| Formula | Symmetry | Case | Theory | Result | expt. |
|---|---|---|---|---|---|
| C16H22Br6F2As2Sn | P-1 | - | rVV10 | density 2.506 g/cm³; mean distance to the nearest neighbour 1.396 Å; lattice constant a 7.693 Å; lattice constant b 8.963 Å; lattice constant c 10.66 Å; mean distance from the As site to its 2 nearest neighbours 1.512 Å | - |
| SrCaHf2O6 | P4/mmm | - | r²SCAN | density 7.062 g/cm³; mean distance to the nearest neighbour 2.207 Å; lattice constant a 4.087 Å; lattice constant c 8.173 Å; mean distance from the Ca site to its 12 nearest neighbours 2.875 Å | - |
| C6Cl2P2S4 | P21/c | - | r²SCAN+D3(BJ) | density 1.975 g/cm³; mean distance to the nearest neighbour 1.634 Å; lattice constant a 3.889 Å; lattice constant b 8.990 Å; lattice constant c 16.31 Å; β of the conventional cell 100.8 ° | - |
| Hf3AlN2 | Immm | - | r²SCAN | density 11.08 g/cm³; mean distance to the nearest neighbour 2.248 Å; lattice constant a 3.172 Å; lattice constant b 5.271 Å; lattice constant c 10.59 Å; mean distance from the Al site to its 6 nearest neighbours 2.688 Å | - |
| TlCuS2 | P-4m2, #115 | - | r²SCAN | density 6.183 g/cm³; mean distance to the nearest neighbour 2.376 Å; lattice constant a 3.992 Å; lattice constant c 5.596 Å; mean distance from the Tl site to its 4 nearest neighbours 2.585 Å | TlCuS2 (chalcopyrite, I-42d): density 6.32 g/cm³ |
| Cd2Sn2S3Se | P4/mmm, #123 | - | r²SCAN | density 5.754 g/cm³; mean distance to the nearest neighbour 2.828 Å; lattice constant a 5.703 Å; lattice constant c 5.655 Å; mean distance from the Sn site to its 6 nearest neighbours 2.844 Å | - |
| Pb4Fe4LaCa | P4/mmm, #123 | - | r²SCAN | density 8.769 g/cm³; mean distance to the nearest neighbour 2.838 Å; lattice constant a 4.304 Å; lattice constant c 12.59 Å; mean distance from the Pb site to its 4 nearest neighbours 2.699 Å | - |
| cobalt metagermanate (CoGeO3) | R32, #155 | magnetic moments reversed on every other (10-10) plane | r²SCAN | density 6.124 g/cm³; mean distance to the nearest neighbour 1.924 Å | - |
| Sc3S | R-3c | - | r²SCAN | density 3.068 g/cm³; mean distance to the nearest neighbour 2.497 Å; lattice constant a 6.066 Å; lattice constant c 17.01 Å; mean distance from the S site to its 6 nearest neighbours 2.497 Å | - |
| PbGe2Si5 | Pmm2, #25 | - | r²SCAN | density 4.487 g/cm³; mean distance to the nearest neighbour 2.428 Å; lattice constant a 3.994 Å; lattice constant b 3.998 Å; lattice constant c 11.42 Å; mean distance from the Pb site to its 4 nearest neighbours 2.604 Å | - |
| SbNi8CuSn2 | P3m1, #156 | - | r²SCAN | density 9.684 g/cm³; mean distance to the nearest neighbour 2.526 Å; lattice constant a 4.162 Å; lattice constant c 10.20 Å; mean distance from the Sb site to its 8 nearest neighbours 2.525 Å | - |
| Cd4Cu3 | I4/mmm | - | GGA-PBEsol | density 9.394 g/cm³; mean distance to the nearest neighbour 2.648 Å; lattice constant a 3.051 Å; lattice constant c 24.31 Å; mean distance from the Cd site to its first shell of neighbours 2.939 Å | - |
| ScAl2Ga2N5 | I-4m2 | Imm2 order with 0% unlike pairs | HSE | density 4.436 g/cm³; mean distance to the nearest neighbour 1.937 Å | - |
| AlGa5N3Sb3 | Cm, #8 | - | GGA-PBEsol | density 6.156 g/cm³; mean distance to the nearest neighbour 2.208 Å; lattice constant a 11.07 Å; lattice constant b 3.164 Å; lattice constant c 12.18 Å; β of the conventional cell 98.25 ° | - |
| Cu3GeTe2 | P63/mmc, #194 | - | r²SCAN+rVV10 | density 7.252 g/cm³; mean distance to the nearest neighbour 2.562 Å; lattice constant a 4.140 Å; lattice constant c 15.99 Å; mean distance from the Cu site to its first shell of neighbours 2.688 Å | - |
| Cu2Gd2S5 | P42/m, #84 | - | GGA-PBEsol | density 5.638 g/cm³; mean distance to the nearest neighbour 2.433 Å; lattice constant a 7.439 Å; lattice constant c 6.406 Å; mean distance from the Gd site to its 8 nearest neighbours 2.853 Å | - |
| PdNiGe2 | P21/m, #11 | - | r²SCAN | density 8.955 g/cm³; mean distance to the nearest neighbour 2.453 Å; lattice constant a 4.968 Å; lattice constant b 3.365 Å; lattice constant c 6.886 Å; β of the conventional cell 90.07 ° | - |
| ZnCN2 | P63/mmc | - | r²SCAN | density 4.127 g/cm³; mean distance to the nearest neighbour 1.463 Å; lattice constant a 3.238 Å; lattice constant c 9.343 Å; mean distance from the Zn site to its 6 nearest neighbours 2.174 Å | - |
| BiNa | P63/mmc, #194 | - | r²SCAN | density 6.345 g/cm³; mean distance to the nearest neighbour 3.014 Å; lattice constant a 4.982 Å; lattice constant c 5.648 Å; mean distance from the Na site to its 8 nearest neighbours 3.109 Å | BiNa (P4/mmm): density 6.65 g/cm³ (X-ray) |
| HfTi3C3 | Cmcm, #63 | - | r²SCAN | density 7.012 g/cm³; mean distance to the nearest neighbour 2.129 Å; lattice constant a 8.901 Å; lattice constant b 8.820 Å; lattice constant c 4.321 Å; mean distance from the Hf site to its 3 nearest neighbours 2.226 Å | - |
| C30H16N9 | P-1, #2 | under 2 GPa | r²SCAN+D3(BJ) | density 1.546 g/cm³; mean distance to the nearest neighbour 1.155 Å; shortest distance from N to its first shell of neighbours 1.158 Å; longest distance from N to its first shell of neighbours 1.471 Å; change in volume -11.91 % | - |
| AuNi2Cu9 | P4/mmm, #123 | - | GGA-PBEsol | density 10.52 g/cm³; mean distance to the nearest neighbour 2.498 Å; lattice constant a 3.616 Å; lattice constant c 10.70 Å; mean distance from the Cu site to its 12 nearest neighbours 2.546 Å | - |
| Sr2CaB6O12 | R-3 | - | HSE | density 3.132 g/cm³; mean distance to the nearest neighbour 1.517 Å; lattice constant a 6.984 Å; lattice constant c 17.78 Å; mean distance from the Sr site to its 9 nearest neighbours 2.749 Å | - |
| CoFe6Si7 | P4/mmm, #123 | - | GGA-PBEsol | density 6.853 g/cm³; mean distance to the nearest neighbour 2.366 Å; lattice constant a 2.731 Å; lattice constant c 19.18 Å; mean distance from the Fe site to its 8 nearest neighbours 2.367 Å | - |
| Na2MgCdF6 | R3 | - | r²SCAN | density 3.789 g/cm³; mean distance to the nearest neighbour 2.060 Å; lattice constant a 5.510 Å; lattice constant c 29.68 Å; mean distance from the Cd site to its 6 nearest neighbours 2.240 Å | - |
| SnInBa2As | P21/m, #11 | - | r²SCAN | density 5.468 g/cm³; mean distance to the nearest neighbour 3.021 Å; lattice constant b 4.933 Å; β of the conventional cell 93.44 °; mean distance from the In site to its first shell of neighbours 2.719 Å | - |
| ordered CuS0.5Te0.5 | I-42d, #122 | - | r²SCAN | density 5.739 g/cm³; mean distance to the nearest neighbour 2.312 Å; lattice constant a 5.500 Å; lattice constant c 10.97 Å; mean distance from the Cu site to its 2 nearest neighbours 2.233 Å | - |
| NbMg3N3 | Cmcm, #63 | - | GGA-PBEsol | density 3.813 g/cm³; mean distance to the nearest neighbour 2.026 Å; lattice constant a 7.879 Å; lattice constant b 10.29 Å; lattice constant c 4.467 Å; mean distance from the Mg site to its first shell of neighbours 2.213 Å | - |
| Ag4CuAuTa2Te8 | I-4m2 | - | r²SCAN | density 6.795 g/cm³; mean distance to the nearest neighbour 2.676 Å; lattice constant a 9.093 Å; lattice constant c 12.27 Å; mean distance from the Ta site to its 4 nearest neighbours 2.688 Å | - |
| ScSeCl7 | P1, #1 | - | r²SCAN+D3(BJ) | density 2.442 g/cm³; mean distance to the nearest neighbour 2.259 Å; lattice constant a 6.406 Å; lattice constant b 8.290 Å; lattice constant c 9.862 Å; mean distance from the Sc site to its 4 nearest neighbours 2.346 Å | - |
| TlSe-type In0.5Ga0.5Se | I4/mcm, #140 | input structure in space group P4/ncc | r²SCAN | density 5.514 g/cm³; mean distance to the nearest neighbour 2.575 Å; lattice constant a 8.218 Å; lattice constant c 6.109 Å; shortest distance from Ga to another atom 2.416 Å | a = 8.051, c = 6.317 Å (X-ray diffraction) |
| Zn3NiBa2Si2 | P3m1, #156 | - | r²SCAN | density 5.360 g/cm³; mean distance to the nearest neighbour 2.666 Å; lattice constant a 4.189 Å; lattice constant c 11.94 Å; mean distance from the Zn site to its 6 nearest neighbours 2.617 Å | - |